First-principles data

At the PET-OMAD-S (machine-learned potential) level, PdSiZr (space group F-43m, no. 216) shows a V/N of 18.3 Å³/atom.
According to PET-OMAD-S (machine-learned potential), khatyrkite (Al2Cu) (at 1.5 GPa) has a V/N of 14.3 Å³/atom. Measurements on Al2Cu (I4/mcm) at ambient pressure find a volume of 14.96 Å³/atom (diffraction).
According to LAK, galena (lead monosulfide) (space group Fm-3m, no. 225) (at 1 GPa) has a V/N of 27.9 Å³/atom. Experiment gives PbS (Fm-3m) at ambient pressure a volume of 25.91 Å³/atom (150 K, diffraction).
At the LDA level, elemental chromium (space group Im-3m, no. 229) shows a V/N of 10.9 Å³/atom. As measured, it has a volume of 11.99 Å³/atom (diffraction).